First-principles data

formula & space group & theory & result & experiment \\
\hline
ZnNi$_2$Ge & P4/mmm & r2SCAN & shear modulus 43.3 GPa; Young's modulus 120 GPa; Poisson ratio 0.38; density 8.95 g/cm³; hydrostatic bulk modulus 174 GPa; universal anisotropy index 6.3 & - \\
Ir$_2$MgThH$_6$ & R-3m & r2SCAN & electron density of states mass 4.2 m_e; effective density of conduction states at 300 K 2.2e+20 per cm³; distance to the next conduction band 0.75 eV; hole mass 0.40 m_e; hole density of states mass 0.74 m_e; effective density of valence states at 300 K 1.6e+19 per cm³ & - \\
SnPdS & Pca2$_1$ & r2SCAN & computed least direct gap with spin-orbit coupling 0.40 eV & - \\
AlMgLa & P-62m & r2SCAN & reflectance (450 nm) 62 %; reflectance (550 nm) 63 %; reflectance (633 nm) 65 %; reflectance (650 nm) 65 % & - \\
C$_{11}$H$_{12}$N$_2$OS & P-1 & r2SCAN+rVV10 & quadrupole coupling size (S) 29.8 MHz; highest NQR line (S) 16.4 MHz & - \\
Nb3W & Fm-3m & r2SCAN & interband ε2 (3 eV) 21; interband ε2 (5 eV) 24 & - \\
AlNb$_4$C$_2$Sb & P-6m2 & r2SCAN & states at Fermi level with spin-orbit coupling 0.30 per eV per atom & - \\
NpNa$_3$F$_8$ & I4/mmm & r2SCAN+U & magnetic moment 0.17 μB/atom & - \\
Cu$_2$Rb$_3$CsP$_2$ & Pm & r2SCAN+rVV10 & volume 29.3 Å³/atom & - \\
Bi$_2$O$_3$ & P6$_3$mc & r2SCAN & electron effective mass 0.44 m_e & - \\
Sc$_5$La$_3$O$_{12}$ & Ia-3d & r2SCAN shifted to the HSE06 gap & refractive index at long wavelengths 1.96; electronic permittivity 3.85; refractive index at 589 nm 2.00; Abbe number 40; onset of direct absorption at 1 per μm 6.08 eV; computed onset above band gap 0.87 eV & - \\
HgCu$_2$I$_4$ & P-42m & r2SCAN+rVV10 & volume 32.4 Å³/atom & volume 32.40 Å³/atom (diffraction) \\
Mn$_2$S$_3$ & R-3 & r2SCAN & plasma frequency 1.33 eV; rms Fermi velocity 2.08 ×10⁵ m/s; resistivity times mean free path 62.8 ×10⁻¹⁶ Ω m²; lowest plasma frequency 1.17 eV; highest plasma frequency 1.41 eV; resistivity times mean free path along best axis 56.8 ×10⁻¹⁶ Ω m² & - \\
AuTi$_2$N & Cmcm & r2SCAN & shear modulus 77.6 GPa; Young's modulus 205 GPa; Poisson ratio 0.32; density 9.60 g/cm³; hydrostatic bulk modulus 187 GPa; universal anisotropy index 1.5 & - \\
Sr$_3$IO$_6$ & R-3 & r2SCAN & computed band gap 1.20 eV & - \\
Ti$_3$Ba$_4$O$_{10}$ & I4/mmm & r2SCAN & distance to the next valence band 0.00 eV & - \\